{"formula": "ScInN₂", "sg": "P3m1", "xc": "HSE06 hybrid DFT", "calculated smallest valence-to-conduction band gap at the same k-point [eV]": 2.539}
{"formula": "YAlN2", "sg": "P3m1", "case": "-3% biaxial strain in the (0001) plane", "xc": "DFT-LDA", "atomic volume [Å^3/atom]": 13.3}
{"formula": "rock-salt cadmium oxide", "xc": "PET-OMAD-S (machine-learned potential)", "bulk modulus K [GPa]": 138, "experimental value": "bulk modulus 140 GPa"}
{"formula": "Li2RhIn", "sg": "F-43m", "xc": "GGA-PBEsol", "bulk modulus K [GPa]": 79}
{"formula": "antifluorite magnesium silicide", "case": "-2.4% biaxial strain in the (001) plane", "xc": "r²SCAN+D3(BJ)", "calculated smallest valence-to-conduction band gap at the same k-point [eV]": 2.460, "experimental value": "unstrained Mg2Si (Fm-3m): smallest direct gap 2.17 eV"}
{"formula": "fluorite-type platinum dialuminide", "case": "+1.5% biaxial strain in the (110) plane", "xc": "PET-OMAD-S (machine-learned potential)", "E_strain [meV/atom]": 4.484, "avg. in-plane stress (+ = tension) [GPa]": 2.582}
{"formula": "L12 AuCu3", "sg": "Pm-3m", "case": "at 4 GPa", "xc": "GGA-PBEsol", "polycrystalline Poisson's ratio ν (Hill average)": 0.356, "polycrystalline P-wave velocity [km s⁻¹]": 4.644, "S-wave velocity of the polycrystalline material [km s⁻¹]": 2.198, "ΘD (elastic) [K]": 317.4, "experimental value": "AuCu3 (Pm-3m) at ambient pressure: Debye temperature 285 K (calorimetric, low-temperature limit)"}
{"formula": "CdZnSSe", "sg": "P3m1", "xc": "GGA-PBEsol", "density [g/cc]": 5.104, "average nearest-neighbour interatomic distance [Å]": 2.441, "lattice parameter a [Å]": 4.015, "lattice parameter c [Å]": 6.730, "⟨dNN⟩ (Cd site, 4-fold coordination) [Å]": 2.562}
{"formula": "Zr₂MoC", "sg": "P6₃/mmc", "xc": "GGA-PBEsol", "density [g/cc]": 7.581, "average nearest-neighbour interatomic distance [Å]": 2.441, "lattice parameter a [Å]": 3.184, "lattice parameter c [Å]": 14.49, "⟨dNN⟩ (Mo site, 6-fold coordination) [Å]": 2.923}
{"formula": "AlB₂P₂As", "sg": "I4̄m2", "case": "+1.5% uniaxial strain along [001], other dimensions held", "xc": "GGA-PBEsol", "average nearest-neighbour interatomic distance [Å]": 2.092, "smallest first-neighbour distance of arsenic [Å]": 2.106, "distance from As to its farthest first-shell neighbor [Å]": 2.106}
{"formula": "Ta3NbC4", "sg": "I4/mmm", "xc": "rev-vdW-DF2", "E_f [eV atom⁻¹]": -0.65}
{"formula": "CaC2-type barium peroxide", "case": "-2.4% biaxial strain in the (001) plane", "xc": "SevenNet-0 (machine-learned potential)", "atomic volume [Å^3/atom]": 16.8, "experimental value": "unstrained BaO2 (I4/mmm): volume 16.52 Å³/atom (diffraction)"}
{"formula": "NaO₃Br", "sg": "R3m", "xc": "HSE06 hybrid DFT", "calculated smallest valence-to-conduction band gap at the same k-point [eV]": 4.862}
{"formula": "InAlN₂", "sg": "R3̄m", "xc": "HSE06 hybrid DFT", "calculated VBM–CBM gap [eV]": 3.12, "experimental value": "Al0.5In0.5N (alloy, wurtzite, P63mc): optical gap 2.56 eV (film, sputtered on sapphire, degenerate n-type 10^20-10^21 cm-3, Burstein-Moss shifted)"}
{"formula": "NiAl (nickel monoaluminide)", "sg": "R3̄m", "xc": "PET-OMAD-S (machine-learned potential)", "polycrystalline Poisson's ratio ν (Hill average)": 0.325, "polycrystalline P-wave velocity [km s⁻¹]": 6.262, "S-wave velocity of the polycrystalline material [km s⁻¹]": 3.186, "ΘD (elastic) [K]": 467.8, "experimental value": "NiAl (CsCl type (B2), Pm-3m): Poisson's ratio 0.31"}
{"formula": "Hf₂CN", "sg": "P4/mmm", "xc": "GGA-PBEsol", "room-temperature resistivity [μΩ·cm]": 11.4}